Computed values

Formula & Space group & Case & experiment & Functional & Remark & Result \\
\hline
tetragonal Cs$_2$Li$_4$Br$_5$Cl & I-42m & at 0.5 GPa & - & HSE06 & - & a-axis length 5.963 Å; unit-cell edge length c 19.38 Å; ρ$_{calc}$ 3.510 g/cm^3; mean nearest-neighbor separation 2.665 Å; minimum first-shell distance around Cs 3.639 Å; longest Cs bond length in the first coordination shell 3.687 Å \\
cubic AgIF$_6$ & Fm-3m & - & - & r²SCAN & - & a-axis length 8.806 Å; ρ$_{calc}$ 3.392 g/cm^3; mean nearest-neighbor separation 2.052 Å \\
Cr$_2$AlB$_2$ MAB phase & - & - & a = 2.939, b = 11.06, c = 2.971 Å (powder X-ray diffraction, on the paper's own axes) & r²SCAN & - & a-axis length 2.907 Å; unit cell dimension b 10.99 Å; unit-cell edge length c 2.911 Å; ρ$_{calc}$ 5.449 g/cm^3; mean nearest-neighbor separation 2.013 Å; avg. distance from Al to its 2 NNs 2.254 Å \\
Mg3ZnO4 & Pmmm & -1.2% biaxial strain in the (001) plane & - & r²SCAN & - & a-axis length 2.949 Å; unit cell dimension b 4.163 Å; unit-cell edge length c 6.003 Å; ρ$_{calc}$ 4.559 g/cm^3; mean nearest-neighbor separation 2.079 Å; minimum first-shell distance around Mg 2.075 Å \\
trigonal indium gallium aluminum phosphide InGa$_2$Al$_3$P$_6$ & P3m1 & - & - & r²SCAN & - & a-axis length 3.905 Å; unit-cell edge length c 19.34 Å; ρ$_{calc}$ 3.389 g/cm^3; mean nearest-neighbor separation 2.383 Å \\
alpha-SnS & Pnma & +2% biaxial strain in the (100) plane & SnS (Pnma): a = 11.19, b = 3.98, c = 4.33 Å (295 K, synchrotron powder XRD, on the paper's own axes); unstrained SnS (orthorhombic, Pnma): density = 5.2 g/cm³ & r²SCAN & - & a-axis length 11.21 Å; unit cell dimension b 4.038 Å; unit-cell edge length c 4.638 Å; ρ$_{calc}$ 4.769 g/cm^3; mean nearest-neighbor separation 2.633 Å; minimum first-shell distance around S 2.633 Å \\
trigonal calcium silver telluride CaAg$_2$Te$_2$ & P-3m1 & - & - & r²SCAN & - & a-axis length 4.585 Å; unit-cell edge length c 7.587 Å; ρ$_{calc}$ 6.143 g/cm^3; mean nearest-neighbor separation 2.915 Å \\
monoclinic scandium indium gallium nitride Sc$_2$InGaN$_4$ & P2/m & - & - & r²SCAN & - & a-axis length 5.416 Å; unit cell dimension b 3.201 Å; unit-cell edge length c 5.538 Å; ρ$_{calc}$ 6.072 g/cm^3; mean nearest-neighbor separation 2.223 Å; ∠(a, c) of the conventional cell 109.7 ° \\
monoclinic calcium vanadium oxide CaV$_2$O$_6$ & C2/m & -0.5% uniaxial strain along [001] & CaV2O6 (C2/m): a = 10.063, b = 3.674, c = 7.04 Å (powder, synchrotron X-ray diffraction, on the paper's own axes) & r²SCAN & doubtful: two programs disagree under PBEsol & a-axis length 10.15 Å \\
trigonal Ga$_2$AlP$_2$As & P3m1 & - & - & r²SCAN & - & a-axis length 3.908 Å; unit-cell edge length c 9.574 Å; ρ$_{calc}$ 3.977 g/cm^3; mean nearest-neighbor separation 2.375 Å; minimum first-shell distance around Al 2.365 Å; longest Al bond length in the first coordination shell 2.415 Å \\
InAl3P4 & P3m1 & - & - & r²SCAN & - & a-axis length 3.937 Å; unit-cell edge length c 12.97 Å; ρ$_{calc}$ 3.047 g/cm^3; mean nearest-neighbor separation 2.392 Å; minimum first-shell distance around In 2.486 Å; longest In bond length in the first coordination shell 2.554 Å \\
rhombohedral niobium aluminum carbide Nb$_2$AlC & R-3m & -1.5% biaxial strain in the (0001) plane & unstrained Nb2AlC (P63/mmc): density = 6.5 g/cm³ (theoretical density from lattice parameters) & r²SCAN & - & a-axis length 3.069 Å; unit-cell edge length c 21.41 Å; ρ$_{calc}$ 6.413 g/cm^3; mean nearest-neighbor separation 2.354 Å; minimum first-shell distance around Nb 2.165 Å; longest Nb bond length in the first coordination shell 2.165 Å \\
double perovskite Ba$_2$YSbO$_6$ & - & - & a = 8.403 Å & r²SCAN & - & a-axis length 8.434 Å; ρ$_{calc}$ 6.436 g/cm^3; mean nearest-neighbor separation 2.213 Å \\
LaTaO4 & Cmc21 & - & a = 3.948, b = 14.688, c = 5.679 Å (diffraction, on the paper's own axes) & HSE06 & - & a-axis length 3.940 Å; unit cell dimension b 14.80 Å; unit-cell edge length c 5.633 Å; ρ$_{calc}$ 7.759 g/cm^3; mean nearest-neighbor separation 2.020 Å \\
TaNbWMo & F-43m & - & TaNbWMo (bcc, Im-3m): density = 13.75 g/cm³ (as-cast, near-equiatomic) & r²SCAN & - & a-axis length 6.445 Å; ρ$_{calc}$ 13.74 g/cm^3; mean nearest-neighbor separation 2.791 Å \\
tetragonal intermetallic Nb$_3$Mn$_2$Ag & P4/mmm & - & - & r²SCAN & - & a-axis length 2.979 Å; unit-cell edge length c 10.46 Å; ρ$_{calc}$ 8.881 g/cm^3; mean nearest-neighbor separation 2.673 Å; avg. distance from Ag to its 12 NNs 2.992 Å \\
rhombohedral FrBe$_2$BO$_3$F$_2$ & R32 & +1% biaxial strain in the (0001) plane & - & r²SCAN & - & a-axis length 4.508 Å; unit-cell edge length c 21.78 Å; ρ$_{calc}$ 4.390 g/cm^3; mean nearest-neighbor separation 1.631 Å; minimum first-shell distance around Fr 3.035 Å; longest Fr bond length in the first coordination shell 3.035 Å \\
rhombohedral cesium indium oxide CsInO$_2$ & R-3m & - & - & r²SCAN & - & a-axis length 3.422 Å; unit-cell edge length c 20.11 Å; ρ$_{calc}$ 6.835 g/cm^3; mean nearest-neighbor separation 2.443 Å; avg. distance from In to its 6 NNs 2.256 Å \\
cubic intermetallic MoCo$_3$ & Pm-3m & - & - & r²SCAN & - & a-axis length 3.562 Å; ρ$_{calc}$ 10.02 g/cm^3; mean nearest-neighbor separation 2.519 Å; avg. distance from Mo to its 12 NNs 2.519 Å \\
epsilon-InSe & P-6m2 & - & a = 4.005, c = 16.64 Å (X-ray diffraction); InSe (phase not stated): density = 5.55 g/cm³ & r2SCAN+D3(BJ) & - & a-axis length 4.023 Å; unit-cell edge length c 16.88 Å; ρ$_{calc}$ 5.441 g/cm^3; mean nearest-neighbor separation 2.645 Å; minimum first-shell distance around In 2.644 Å; longest In bond length in the first coordination shell 2.786 Å \\
Cd3ZnSeTe3 & R3m & - & - & r²SCAN & - & a-axis length 4.479 Å; unit-cell edge length c 44.03 Å; ρ$_{calc}$ 5.628 g/cm^3; mean nearest-neighbor separation 2.691 Å \\
orthorhombic cesium gold sulfide CsAuS & Cmcm & - & - & r²SCAN & - & a-axis length 7.046 Å; unit cell dimension b 8.513 Å; unit-cell edge length c 6.802 Å; ρ$_{calc}$ 5.892 g/cm^3; mean nearest-neighbor separation 2.732 Å \\
hexagonal platinum silicide Pt$_2$Si$_3$ & P6$_3$/mmc & - & Pt2Si3 (P63/mmc): a = 3.841, c = 11.924 Å (film, X-ray diffraction) & PBEsol & - & a-axis length 3.903 Å; unit-cell edge length c 11.97 Å; ρ$_{calc}$ 9.973 g/cm^3; mean nearest-neighbor separation 2.455 Å \\
trigonal Cd$_3$ZnS$_2$Te$_2$ & P3m1 & at 6 GPa & - & HSE06 & - & a-axis length 4.176 Å; unit-cell edge length c 13.78 Å; ρ$_{calc}$ 5.763 g/cm^3; mean nearest-neighbor separation 2.475 Å; minimum first-shell distance around Te 2.575 Å; longest Te bond length in the first coordination shell 2.748 Å \\
tetragonal intermetallic TaVCu$_6$Zn$_4$ & I4/mmm & at 5 GPa & - & r²SCAN & - & a-axis length 3.715 Å; unit-cell edge length c 21.62 Å; ρ$_{calc}$ 9.738 g/cm^3; mean nearest-neighbor separation 2.556 Å; minimum first-shell distance around Cu 2.541 Å; longest Cu bond length in the first coordination shell 2.676 Å \\
orthorhombic intermetallic Ta$_2$Ni & Fmmm & - & - & r²SCAN & - & a-axis length 3.623 Å; unit cell dimension b 4.200 Å; unit-cell edge length c 12.14 Å; ρ$_{calc}$ 15.13 g/cm^3; mean nearest-neighbor separation 2.611 Å; avg. distance from Ta to its 12 NNs 2.838 Å \\
orthorhombic tin germanide SnGe & Pmm2 & - & - & r²SCAN & - & a-axis length 4.327 Å; unit cell dimension b 4.336 Å; unit-cell edge length c 12.30 Å; ρ$_{calc}$ 5.508 g/cm^3; mean nearest-neighbor separation 2.626 Å \\
tetragonal intermetallic Au$_2$AgZn & P4/mmm & - & - & r²SCAN & - & a-axis length 3.017 Å; unit-cell edge length c 7.253 Å; ρ$_{calc}$ 14.27 g/cm^3; mean nearest-neighbor separation 2.748 Å; minimum first-shell distance around Ag 2.911 Å; longest Ag bond length in the first coordination shell 3.017 Å \\
rhombohedral Mg$_2$Cd$_3$S$_3$Te$_2$ & R3m & -0.8% uniaxial strain along [11-20] & - & HSE06 & - & a-axis length 4.302 Å; unit-cell edge length c 53.05 Å; ρ$_{calc}$ 4.344 g/cm^3; mean nearest-neighbor separation 2.570 Å; minimum first-shell distance around S 2.447 Å; longest S bond length in the first coordination shell 2.598 Å \\
hexagonal rubidium scandium oxide RbScO$_2$ & P6$_3$/mmc & - & a = 3.25, c = 12.79 Å (β, X-ray diffraction) & r²SCAN & - & a-axis length 3.250 Å; unit-cell edge length c 12.79 Å; ρ$_{calc}$ 4.612 g/cm^3; mean nearest-neighbor separation 2.330 Å; minimum first-shell distance around O 2.162 Å; longest O bond length in the first coordination shell 2.162 Å \\
CdI2-type SiS$_2$ & - & +1% uniaxial strain along [11-20] & unstrained SiS2 (Ibam): density = 2020 kg/m³ (298 K) & r2SCAN+D3(BJ) & - & a-axis length 3.275 Å; unit-cell edge length c 5.830 Å; ρ$_{calc}$ 2.810 g/cm^3; mean nearest-neighbor separation 2.293 Å; minimum first-shell distance around Si 2.293 Å; longest Si bond length in the first coordination shell 2.309 Å \\
α-AgGaO2 & R-3m & -2% biaxial strain in the (0001) plane & unstrained AgGaO2 (3-layer polytype, R-3m): a = 2.991, c = 18.555 Å (powder XRD) & r²SCAN & - & a-axis length 2.931 Å; unit-cell edge length c 18.77 Å; ρ$_{calc}$ 7.476 g/cm^3; mean nearest-neighbor separation 2.010 Å; minimum first-shell distance around Ga 1.980 Å; longest Ga bond length in the first coordination shell 1.980 Å \\